First-principles data

With r²SCAN, we obtain for Pd2Si (P-62m) (remark: doubtful: it includes the strain energy of another functional's geometry) an enthalpy of formation of -0.69 eV atom⁻¹. Experimentally, Pd2Si (P-62m) has a formation enthalpy of -240 kJ/mol, or -0.828 eV/atom (298 K).

With LDA, we obtain for ZrTiGe2O8 (Immm) an enthalpy of formation of -2.72 eV atom⁻¹.

With GGA-PBE, we obtain for In2AlAs3 (I-4m2) an enthalpy of formation of -0.31 eV atom⁻¹.

Calculations on ordered InP0.5As0.5 (Cm) with GGA-PBE yield an enthalpy of formation of -0.25 eV atom⁻¹.

With SevenNet-0 (machine-learned potential), we obtain for SrSi2 (P4132) an enthalpy of formation of -0.38 eV atom⁻¹. Measurements on SrSi2 (I41/amd) find a formation enthalpy of -120.9 kJ/mol (298 K, Knudsen effusion mass spectrometry and weight loss).

With LDA, we obtain for Ag4Pb2SiGeS8 (C2) (remark: doubtful: it includes the strain energy of another functional's geometry) an enthalpy of formation of -0.29 eV atom⁻¹.

Calculations on InBiTaSbO8 (Cm) with GGA-PBE yield an enthalpy of formation of -1.67 eV atom⁻¹.

With GGA-PBE, we obtain for HfSiO4 (Fmmm) (remark: doubtful: it includes the strain energy of another functional's geometry) an enthalpy of formation of -3.08 eV atom⁻¹. Experimentally, HfSiO4 (hafnon (zircon structure), I41/amd) has a formation enthalpy of -3.5422 eV/atom (298 K, drop solution calorimetry).

With r2SCAN+rVV10, we obtain for a two-dimensional (2D) nanosheet of ordered Hf0.25Zr0.75Se2 (P-3m1) (layer number N = 1) (remark: doubtful: it includes the strain energy of another functional's geometry) an enthalpy of formation of -1.49 eV atom⁻¹.

Calculations on MoGeSi (I4mm) with PET-MAD-S 1.6 (machine-learned potential) yield an enthalpy of formation of -0.26 eV atom⁻¹.

With SevenNet-l3i5 (machine-learned potential), we obtain for GeSb2Se2Te2 (R3m) (remark: doubtful: it includes the strain energy of another functional's geometry) an enthalpy of formation of -0.19 eV atom⁻¹.

With LDA, we obtain for MoAs2 (C2/m) (remark: doubtful: it includes the strain energy of another functional's geometry) an enthalpy of formation of -0.29 eV atom⁻¹.

With LDA, we obtain for orthorhombic AgInS2 (remark: doubtful: it includes the strain energy of another functional's geometry) an enthalpy of formation of -0.47 eV atom⁻¹.

With MACE-MPA-0 (machine-learned potential), we obtain for Pb4SSe2Te (Cm) (remark: doubtful: it includes the strain energy of another functional's geometry) an enthalpy of formation of -0.46 eV atom⁻¹.

Calculations on ScAlGaN3 (C2/c) with PET-OMAD-S (machine-learned potential) yield an enthalpy of formation of -1.15 eV atom⁻¹.

With GGA-PBEsol, we obtain for ordered Sc0.25Al0.75N (Pm-3m) an enthalpy of formation of -1.42 eV atom⁻¹.

With GGA-PBEsol, we obtain for TiNbCu2 (P2/m) an enthalpy of formation of -0.01 eV atom⁻¹.

Calculations on β-GaSe (P63/mmc) with GGA-PBEsol (remark: doubtful: it includes the strain energy of another functional's geometry) yield an enthalpy of formation of -0.55 eV atom⁻¹. Measurements on GaSe (phase not stated) find a formation enthalpy of -35 kcal/mol (298 K, combustion calorimetry).

Calculations on HfMoSi (Pnma) with GGA-PBE (remark: doubtful: it includes the strain energy of another functional's geometry) yield an enthalpy of formation of -0.71 eV atom⁻¹.

With LDA, we obtain for ordered LiAl0.75Ga0.25C (P-43m) an enthalpy of formation of -0.14 eV atom⁻¹.

Calculations on La2ScInO6 (P21/c) with GGA-PBEsol yield an enthalpy of formation of -3.13 eV atom⁻¹.

With GGA-PBEsol, we obtain for Zr2TiPtSi4 (Pm) (remark: doubtful: it includes the strain energy of another functional's geometry) an enthalpy of formation of -0.76 eV atom⁻¹.

With SevenNet-l3i5+D3(BJ) (machine-learned potential), we obtain for a sheet of Sb2S3 (R-3m) (1 layer) an enthalpy of formation of -0.29 eV atom⁻¹.

With LDA, we obtain for ZnSeO3 (Pnma) an enthalpy of formation of -1.33 eV atom⁻¹. As measured, ZnSeO3 (phase not stated) has a formation enthalpy of -155.9 kcal/mol (298 K).